Ba₄SiI₄ (#12)
functional: r2SCAN+rVV10
volume: 47 Å³/atom

Zr₃CoNiCuAl₃ (#174)
functional: DFT-r2SCAN
volume: 16 Å³/atom

PbBiMnO₆ (#163)
functional: DFT-r2SCAN
volume: 13 Å³/atom

Pd2SnGe (Pmn21)
functional: DFT-r2SCAN
volume: 18 Å³/atom

RbAg₂HfCl₈ (#2)
functional: r2SCAN+rVV10
volume: 27 Å³/atom

Li₂BiS₃ (#2)
functional: DFT-r2SCAN
volume: 22 Å³/atom

Sr₂FeHfO₆ (#12)
functional: r2SCAN+U
volume: 13 Å³/atom

TlBi₂InO₆ (#146)
functional: DFT-r2SCAN
volume: 15 Å³/atom

Fr₂KScF₆ (#225)
functional: DFT-r2SCAN
volume: 20 Å³/atom

Ti₄CuGa₃ (#123)
functional: DFT-r2SCAN
volume: 15 Å³/atom

ErGa₃ (#221)
functional: DFT-r2SCAN
volume: 19 Å³/atom
lab value: volume = 18.67 Å³/atom (diffraction)

half-Heusler NbIrSn
functional: DFT-r2SCAN
volume: 20 Å³/atom

Ho₂Mo₂C₃ (#12)
functional: DFT-r2SCAN
volume: 15 Å³/atom
lab value: volume = 14.50 Å³/atom (diffraction)

Ba2PbB6O12 (R-3)
functional: DFT-r2SCAN
volume: 13 Å³/atom

Fe₂RhO₆ (#136)
functional: r2SCAN+U
volume: 10 Å³/atom

La₂Ni₃Zn (#69)
functional: DFT-r2SCAN
volume: 20 Å³/atom

GaF₃ (#221)
functional: DFT-r2SCAN
volume: 13 Å³/atom
lab value: GaF3 (R-3c): volume = 11.77 Å³/atom (293 K, diffraction)

Ca₅Ni₁₅B₄ (#194)
functional: DFT-r2SCAN
volume: 13 Å³/atom
lab value: volume = 13.19 Å³/atom (diffraction)

V₂Pd₉In (#123)
functional: DFT-r2SCAN
volume: 15 Å³/atom

TiPtCu2 (P21/m)
functional: DFT-r2SCAN
volume: 14 Å³/atom

Cu₆Zn₈Si (#148)
functional: DFT-r2SCAN
volume: 14 Å³/atom

Ta₄Mn₂Si₅ (#72)
functional: DFT-r2SCAN
volume: 14 Å³/atom

Fr₂KU₂Si₄O₁₄ (#65)
functional: r2SCAN+U
volume: 17 Å³/atom

ordered Ba₀.₅Ca₀.₅Zr₄P₆O₂₄ (#2)
functional: DFT-r2SCAN
volume: 15 Å³/atom